PBE gives calcium zirconium titanium oxide (Ca2ZrTiO6) (No. 25) a volume of 13.8 Å³/atom.
r2SCAN predicts that scandium aluminum oxide (ScAlO3) (No. 155) has an electron effective mass m* of 2.00 m₀.
SevenNet-l3i5 (machine-learned potential) predicts that ordered VS1.75Se0.25 (No. 160) has a volume of 18.6 Å³/atom.
PBE predicts that ZnGa2Se4 (I-4) (on the lattice of ZnIn2Se4) has an average nearest-neighbour interatomic distance of 2.519 angstrom and an average of the 4 shortest interatomic distances from the Ga site of 2.511 angstrom.
PBEsol gives wurtzite MgO (+1% biaxial strain parallel to (11-20)) an electron effective mass m* of 0.34 m₀.
PBE gives simple cubic Ge (No. 221) a volume of 19.9 Å³/atom. Measurements on Ge (Fd-3m) find a volume of 22.63 Å³/atom (diffraction).
r²SCAN+D4 gives ordered AlSe0.5S0.5 (No. 187) (+1.6% biaxial strain parallel to (0001)) a volume of 23.9 Å³/atom.
PBE gives B1 Li1 Se2 (No. 156) (+3% biaxial strain parallel to (0001)) a volume of 19.5 Å³/atom.
HSE06@PBE gives gamma-Li3PO4 (under biaxial strain of -3% in the (001) plane, other dimensions fixed) a computed electronic band gap of 8.14 eV. Measurements on unstrained Li3PO4 (γ, Pnma) find a band gap of 8.0 eV (single crystal).
PBEsol gives Ca2 Cl2 O2 Zn1 (No. 139) (under 10 GPa) a volume of 14.4 Å³/atom.
PBE0@PBE predicts that Ge1 N4 Si1 Sn1 (No. 8) (+0.5% biaxial strain parallel to (001)) has a computed electronic band gap of 2.99 eV.
PBE predicts that As1 Ge2 P3 Zn2 (No. 5) has a computed minimum vertical band gap of 0.868 eV.
PBE predicts that the Mn-Co-Pd-Ni compound MnCoPdNi (No. 25) (under biaxial strain of -3% in the (001) plane, other dimensions fixed) has an average nearest-neighbour interatomic distance of 2.474 angstrom, a shortest bond length from Pd to its first coordination sphere of 2.572 angstrom and a longest center-to-vertex distance in the Pd coordination polyhedron of 2.730 angstrom.
PBE gives the Mn-Fe-Pt-Ni compound MnFePt2Ni4 (No. 12) (+0.75% [001] uniaxial strain) a volume of 12.7 Å³/atom.
PBEsol predicts that indium gallium aluminum nitride (InGaAl2N4) (No. 82) has a static εr of 10.2.
PBEsol gives calcite-type VBO3 a volume of 8.8 Å³/atom. When it is measured, the volume is 8.64 Å³/atom (diffraction).
PW91 gives zinc blende AlP (shear strain of +1.5% between the [110] and [001] directions) an orientationally averaged effective hole mass (harmonic average) of 0.345 m₀, a strain-induced change in total energy of 0.897 meV atom⁻¹ and a shear stress τ of 0.918 GPa.
PBE predicts that Y2ZrNi4Si6 (I4/mmm) has a highest spin moment of any atom of 0.000 μB.
MS2 predicts that As1 Cu1 Te2 (No. 166) (remark: doubtful) has a mean magnitude of the group velocity on the Fermi surface of 8.113 10⁵ m/s.
PBEsol predicts that cadmium manganese telluride (CdMnTe2) (No. 160) (remark: not the ground state) has a formation energy from the elements of -0.13 eV atom⁻¹.
LDA gives vanadium tungsten nitride (VWN2) (No. 164) a Debye temperature from elastic constants of 725.0 K.
HSEsol predicts that Cr1 N6 Nb1 Si4 (No. 164) has a highest spin moment of any atom of 4.254 μB.
r2SCAN gives Ge2 Si2 V1 W1 (No. 99) a mean density of states in a window of roughly ±0.2 eV centred on EF of 0.318 states/eV per atom.
PET-OMAD-S+D3(BJ) (machine-learned potential) predicts that yttrium scandium indium nitride (YSc2InN4) (No. 119) (under biaxial strain of +1.5% in the (001) plane, other dimensions fixed) has a strain-induced change in total energy of 7.287 meV atom⁻¹ and a mean in-plane stress σ∥ (positive = tensile) of 6.212 GPa.